At the AM05 level, a nanosheet of Hf2Pt2Se3S5 shows a VBM depth below vacuum of 5.60 eV. According to revPBE+D3(BJ), strontium stannate (Cmcm, orthorhombic) (pressurized to 7.5 GPa) has a calculated E_g of 1.89 eV. In the lab, SrSnO3 (Pnma) at ambient pressure shows a band gap of 3.9 eV (powder, 295 K, UV-Vis-NIR reflectance). At the GGA-PBEsol level, Ta4Co6RuCu (Cm, monoclinic) shows a ⟨d_NN⟩ (Ru site, 12-fold coordination) of 2.610 Å. At the GGA-PBE level, Cu3Ga2AlO6 (C2/m, monoclinic) shows an effective mass of electrons of 0.51 mₑ. At the PET-MAD-S 1.6+D3(BJ) (machine-learned potential) level, zinc(II) sulfide (P63mc, hexagonal) (biaxially strained by -1.6% in the (0001) plane) shows an E_strain of 4.983 meV/atom and a mean biaxial stress (tension positive) of -2.638 GPa. According to GGA-PBE, MgY4ScIr2 (R-3m, rhombohedral) has a crystallographic density D_x of 7.372 g/cm³, a mean distance to the closest neighbouring atom of 3.040 Å, a lattice constant a of 5.006 Å, a unit-cell edge length c of 25.20 Å and a ⟨d_NN⟩ (Ir site, 14-fold coordination) of 3.304 Å. At the GGA-PBE level, CaMg2Sb2 (P-3m1, trigonal) (-1% uniaxial deformation along [11-20]) shows an average Poisson strain of 0.261 %. According to MACE-MPA-0 (machine-learned potential), HfCrO5 (Pm, monoclinic) (remark: doubtful: it relaxed to a cell whose proportions differ from the given one's by over 8%; without LO-TO splitting) has a maximum zone-center phonon frequency (no LO-TO splitting) of 869 cm-1. According to SevenNet-0 (machine-learned potential), stannite-type Cu2CoSiS4 (biaxially strained by +1.6% in the (001) plane) has a volume of 17.9 Å3/atom. Experiment gives unstrained Cu2CoSiS4 (I-42m) a volume of 17.87 Å³/atom (diffraction). At the PET-MAD-S 1.6 (machine-learned potential) level, CsAlH4 (Pnma) shows a volume of 19.5 Å3/atom. At the LDA level, ordered Sc0.5Ga0.5N (Cm, monoclinic) (biaxially strained by -0.75% in the (001) plane) shows an effective mass of electrons of 0.73 mₑ. According to RPBE, KCuTiN2 (P-4m2) (remark: doubtful: it includes the strain energy of another functional's geometry) has a ΔH_f of -0.42 eV atom⁻¹. At the GGA-PBE level, Mn4GaAlP4 (C2/m) shows a magnetic moment per atom of 0.21 μB per atom. According to GGA-PBE, AuZn2 (I4/mmm, tetragonal) (+2.25% uniaxial deformation along [110]) has a mean density of states in a window of roughly ±0.2 eV centred on E_F of 0.268 states/eV per atom and an average Fermi velocity of 11.92 10⁵ m/s. According to GGA-PBEsol, huebnerite manganese(II) tungstate (FM) has a ΔH_f of -2.01 eV atom⁻¹. In experiments on MnWO4 (P2/c), the formation enthalpy is -1305 kJ/mol, or -2.255 eV/atom (powder, 298.15 K). According to r²SCAN, Sr5Ta2V2O15 (P-3m1) has a maximum site-projected spin moment of 0.000 μB. At the GGA-PBEsol level, ZrNbCN (R3m, rhombohedral) (+2% biaxial strain in (0001), no Poisson relaxation) shows a mean distance to the closest neighbouring atom of 2.263 Å, a minimum distance from Zr to its nearest neighbors of 2.301 Å and a longest Zr bond length in the first coordination shell of 2.324 Å. According to GGA-PBEsol, SrMgTi2O6 (P4mm, tetragonal) (remark: doubtful) has a m_h* (harmonic average over directions) of 1.583 mₑ. According to PET-OMat-S (machine-learned potential), tantalum mononitride (Fm-3m, cubic) (cell parameters taken from ZrN) has a G_Hill of 54.19 GPa, a Young's modulus (Voigt–Reuss–Hill average) of 149.9 GPa, an elastic stiffness constant C11 of 353.2 GPa, an elastic stiffness constant C12 of 143.9 GPa, an elastic stiffness constant C44 of 33.73 GPa and a Hill-averaged Poisson ratio of 0.383. In experiments on unstrained TaN (hexagonal), the Young's modulus is 590 GPa. At the GGA-PBE level, orthorhombic NaTaO3 (Pnma) (-2% uniaxial strain along [001]) (remark: without LO-TO splitting) shows a maximum zone-center phonon frequency (no LO-TO splitting) of 919 cm-1. According to PBE+D3(BJ), CuSnO2 (P4mm, tetragonal) has an elastic stiffness constant C13 of 27.22 GPa, an elastic stiffness constant C33 of 14.30 GPa, an elastic stiffness constant C44 of 3.90 GPa and a Hill-averaged Poisson ratio of 0.318. According to r²SCAN, AgCuCo (I4mm, tetragonal) (pressurized to 3 GPa) has a magnetic moment per atom of 0.59 μB per atom. At the PET-OMAD-S (machine-learned potential) level, CaLaLi4Ge4 (C2/m, monoclinic) (remark: without LO-TO splitting) shows a maximum zone-center phonon frequency (no LO-TO splitting) of 360 cm-1. At the GGA-PBE level, Y2PtPdBi2 (R3m, rhombohedral) shows a volume of 25.7 Å3/atom.